First-principles data

tetragonal NiAg2Cu4 (I4mm), at 8 GPa / DFT (PBEsol) / lattice constant a: 2.726 Å / lattice constant c: 22.88 Å / density: 10.32 g/cm³ / mean distance to the nearest neighbour: 2.470 Å / shortest distance from Ni to its first shell of neighbours: 2.394 Å / longest distance from Ni to its first shell of neighbours: 2.395 Å
rhombohedral ordered Al0.5Ga1.5O3 (R3), -2% biaxial strain in the (0001) plane / DFT (PBE) / lattice constant a: 4.896 Å / lattice constant c: 13.67 Å / density: 5.831 g/cm³ / mean distance to the nearest neighbour: 1.904 Å / shortest distance from Al to its first shell of neighbours: 1.876 Å / longest distance from Al to its first shell of neighbours: 1.970 Å
Li3Al2GaO6 (C2/m) / DFT (PBEsol) / lattice constant a: 4.923 Å / lattice constant b: 8.526 Å / lattice constant c: 5.035 Å / density: 3.998 g/cm³ / mean distance to the nearest neighbour: 1.966 Å / β of the conventional cell: 109.0 °
SrHfZn2 (P4/mmm), +2% uniaxial strain along [001] / DFT (PBE) / lattice constant a: 3.453 Å / lattice constant c: 7.600 Å / density: 7.273 g/cm³ / mean distance to the nearest neighbour: 2.990 Å / shortest distance from Zn to its first shell of neighbours: 2.870 Å / longest distance from Zn to its first shell of neighbours: 3.018 Å
ε-Bi2O3 (Pccn), +0.5% biaxial strain in the (100) plane / DFT (PBEsol) / lattice constant a: 4.908 Å / lattice constant b: 12.70 Å / lattice constant c: 5.623 Å / density: 8.829 g/cm³ / mean distance to the nearest neighbour: 2.130 Å / shortest distance from Bi to its first shell of neighbours: 2.111 Å; vs experiment: Bi2O3 (Pccn): a = 4.955, b = 12.73, c = 5.585 Å (293 K, diffraction, on the paper's own axes); unstrained Bi2O3 (α (bismite), P21/c): density = 9.371 g/cm³ (298 K, X-ray density)
rhombohedral ordered AlP0.5As0.5 (R3m) / DFT (PBEsol) / lattice constant a: 3.942 Å / lattice constant c: 19.32 Å / density: 3.064 g/cm³ / mean distance to the nearest neighbour: 2.393 Å / shortest distance from P to its first shell of neighbours: 2.371 Å / longest distance from P to its first shell of neighbours: 2.396 Å
trigonal PtS2 (P-3m1), -1% biaxial strain in the (0001) plane / PBE+D3(BJ) / lattice constant a: 3.547 Å / lattice constant c: 4.728 Å / density: 8.353 g/cm³ / mean distance to the nearest neighbour: 2.388 Å / shortest distance from S to its first shell of neighbours: 2.388 Å / longest distance from S to its first shell of neighbours: 2.388 Å; vs experiment: unstrained PtS2 (CdI2 type, P-3m1): a = 3.544, c = 5.029 Å; unstrained PtS2 (P-3m1): density = 7.66 g/cm³ (298 K)
GeC (Cm), +1.2% uniaxial strain along [010] / DFT (PBEsol) / lattice constant a: 10.11 Å / lattice constant b: 2.972 Å / lattice constant c: 6.888 Å / density: 5.668 g/cm³ / mean distance to the nearest neighbour: 1.855 Å / shortest distance from Ge to its first shell of neighbours: 1.938 Å
orthorhombic YHf2Zr (Pmm2), +2.4% uniaxial strain along [001] / DFT (PBEsol) / lattice constant a: 3.231 Å / lattice constant b: 5.098 Å / lattice constant c: 5.802 Å / density: 9.334 g/cm³ / mean distance to the nearest neighbour: 3.145 Å / shortest distance from Hf to its first shell of neighbours: 3.105 Å
cubic Hf6Ni16Sn6Ge (Fm-3m) / DFT (PBE) / lattice constant a: 12.04 Å
rhombohedral TiMoN2 (R-3m), at 12 GPa / DFT (PBE) / lattice constant a: 2.971 Å / lattice constant c: 14.91 Å / density: 7.509 g/cm³ / mean distance to the nearest neighbour: 2.097 Å / shortest distance from Ti to its first shell of neighbours: 2.075 Å / longest distance from Ti to its first shell of neighbours: 2.075 Å
rhombohedral BiFeO3 (R3m), at 4 GPa / DFT (PBEsol) / lattice constant a: 5.363 Å / lattice constant c: 6.741 Å / density: 9.283 g/cm³ / mean distance to the nearest neighbour: 1.973 Å / shortest distance from O to its first shell of neighbours: 1.893 Å / longest distance from O to its first shell of neighbours: 1.940 Å; vs experiment: BiFeO3 (R3c) at ambient pressure: density = 8.31 g/cm³ (polycrystal, pycnometer)
trigonal GaAlBN3 (P3m1), at 12 GPa / DFT (PBE) / lattice constant a: 2.938 Å / lattice constant c: 7.219 Å / density: 4.600 g/cm³ / mean distance to the nearest neighbour: 1.713 Å / shortest distance from Al to its first shell of neighbours: 1.828 Å / longest distance from Al to its first shell of neighbours: 1.862 Å
trigonal Ga3As2Sb (P3m1), +2% biaxial strain in the (0001) plane / DFT (PBE) / lattice constant a: 4.265 Å / lattice constant c: 20.30 Å / density: 4.993 g/cm³ / mean distance to the nearest neighbour: 2.531 Å / shortest distance from Sb to its first shell of neighbours: 2.644 Å / longest distance from Sb to its first shell of neighbours: 2.694 Å
hexagonal WReSe4 (P-6m2), at 2 GPa / PBE+D3(BJ) / lattice constant a: 3.237 Å / density: 10.05 g/cm³ / mean distance to the nearest neighbour: 2.525 Å / shortest distance from W to its first shell of neighbours: 2.527 Å / longest distance from W to its first shell of neighbours: 2.527 Å / change in volume: -3.810 %
Ba2LaNbO6 (C2/m), -2% biaxial strain in the (001) plane / DFT (PBEsol) / lattice constant a: 10.25 Å / lattice constant b: 5.927 Å / lattice constant c: 6.179 Å / density: 6.420 g/cm³ / mean distance to the nearest neighbour: 2.171 Å / shortest distance from O to its first shell of neighbours: 1.988 Å
BaSr2Ru3O9 (P4/mmm) / DFT (PBEsol) / lattice constant a: 3.941 Å / lattice constant c: 11.79 Å / density: 6.891 g/cm³ / mean distance to the nearest neighbour: 2.119 Å / shortest distance from Ru to its first shell of neighbours: 1.937 Å / longest distance from Ru to its first shell of neighbours: 1.996 Å
orthorhombic Ga3PAs2 (Imm2), -2.25% uniaxial strain along [001] / DFT (PBE) / lattice constant a: 4.033 Å / lattice constant b: 12.10 Å / lattice constant c: 5.534 Å / density: 4.797 g/cm³ / mean distance to the nearest neighbour: 2.414 Å / shortest distance from As to its first shell of neighbours: 2.466 Å
NaSbSeTe, sheet / DFT (PBEsol) / lattice constant a: 4.227 Å / lattice constant b: 4.263 Å / mean distance to the nearest neighbour: 2.748 Å / height between the outermost atoms: 9.545 Å / shortest distance from Na to its first shell of neighbours: 3.001 Å / longest distance from Na to its first shell of neighbours: 3.280 Å
Ti3CN2 (C2/m) / DFT (r2SCAN) / lattice constant a: 9.540 Å / lattice constant b: 4.266 Å / lattice constant c: 6.044 Å / density: 5.224 g/cm³ / mean distance to the nearest neighbour: 2.117 Å / β of the conventional cell: 108.4 °
vacancy-ordered double perovskite Cs2HfCl6 / DFT (PBEsol) / lattice constant a: 10.33 Å / density: 3.955 g/cm³ / mean distance to the nearest neighbour: 2.710 Å / shortest distance from Hf to its first shell of neighbours: 2.439 Å / longest distance from Hf to its first shell of neighbours: 2.439 Å; vs experiment: a = 10.421 Å (300 K, powder X-ray diffraction), density = 3.9 g/cm³ (single crystal)
tetragonal ordered In0.5Ga0.5Te (P4/mmm) / DFT (PBE) / lattice constant a: 4.320 Å / lattice constant c: 6.157 Å / density: 6.354 g/cm³ / mean distance to the nearest neighbour: 3.055 Å
monoclinic B3N2P (Cm) / rev-vdW-DF2 / lattice constant a: 4.671 Å / lattice constant b: 8.183 Å / lattice constant c: 3.284 Å / density: 2.621 g/cm³ / mean distance to the nearest neighbour: 1.547 Å / β of the conventional cell: 112.7 °
orthorhombic ordered Sr0.5Ca0.5RuO3 (Amm2) / DFT (PBEsol) / lattice constant a: 7.311 Å / lattice constant b: 3.181 Å / lattice constant c: 9.808 Å / density: 6.200 g/cm³ / mean distance to the nearest neighbour: 2.066 Å / shortest distance from O to its first shell of neighbours: 1.933 Å
Ru2NiAl3 (Pmmm) / DFT (PBE) / lattice constant a: 3.033 Å / lattice constant b: 4.150 Å / lattice constant c: 12.48 Å / density: 7.223 g/cm³ / mean distance to the nearest neighbour: 2.541 Å / shortest distance from Ru to its first shell of neighbours: 2.506 Å
Sr2ZnWO6 (P21/c), +0.75% uniaxial strain along [010] / DFT (PBEsol) / lattice constant a: 5.605 Å / lattice constant b: 5.649 Å / lattice constant c: 9.671 Å / density: 6.923 g/cm³ / mean distance to the nearest neighbour: 2.058 Å / shortest distance from W to its first shell of neighbours: 1.924 Å; vs experiment: Sr2ZnWO6 (P21/c): a = 5.632 Å (powder XRD, on the paper's own axes)
ScGa3O6 (R3), +0.75% uniaxial strain along [11-20] / DFT (PBE) / lattice constant a: 5.129 Å / lattice constant c: 13.81 Å / density: 5.513 g/cm³ / mean distance to the nearest neighbour: 1.964 Å / shortest distance from Ga to its first shell of neighbours: 1.943 Å / longest distance from Ga to its first shell of neighbours: 2.152 Å
w-BN (P63mc), +1.5% biaxial strain in the (0001) plane / DFT (PBE) / lattice constant a: 2.593 Å / lattice constant c: 4.217 Å / density: 3.358 g/cm³ / mean distance to the nearest neighbour: 1.581 Å / shortest distance from N to its first shell of neighbours: 1.581 Å / longest distance from N to its first shell of neighbours: 1.587 Å; vs experiment: unstrained BN (wurtzite, P63mc): a = 2.555, c = 4.21 Å (298 K), density = 3.48 g/cm³ (300 K)
monoclinic ordered Sn0.5Si0.5O2 (P21), -0.75% uniaxial strain along [001] / DFT (PBEsol) / lattice constant a: 5.270 Å / lattice constant b: 8.884 Å / lattice constant c: 5.254 Å / density: 3.243 g/cm³ / mean distance to the nearest neighbour: 1.677 Å / shortest distance from O to its first shell of neighbours: 1.615 Å
trigonal TiO2 (P3121), +1% biaxial strain in the (0001) plane / DFT (PBEsol) / lattice constant a: 5.769 Å / lattice constant c: 6.191 Å / density: 2.230 g/cm³ / mean distance to the nearest neighbour: 1.811 Å / shortest distance from O to its first shell of neighbours: 1.811 Å / longest distance from O to its first shell of neighbours: 1.811 Å; vs experiment: unstrained TiO2 (phase not stated): density = 4.25 g/cm³ (theoretical density)
monoclinic ordered In0.5Ga0.5Te0.5Se0.5 (P2/m), -1.6% uniaxial strain along [001] / DFT (r2SCAN) / lattice constant a: 7.186 Å / lattice constant b: 4.210 Å / lattice constant c: 10.17 Å / density: 6.332 g/cm³ / mean distance to the nearest neighbour: 2.889 Å / shortest distance from Se to its first shell of neighbours: 2.856 Å
Pb2FeTaO6 (Pmm2), -2% biaxial strain in the (010) plane / DFT (PBE) (remark: not the ground state) / lattice constant a: 3.902 Å / lattice constant b: 8.408 Å / lattice constant c: 3.985 Å / density: 9.491 g/cm³ / mean distance to the nearest neighbour: 2.072 Å / shortest distance from Pb to its first shell of neighbours: 2.541 Å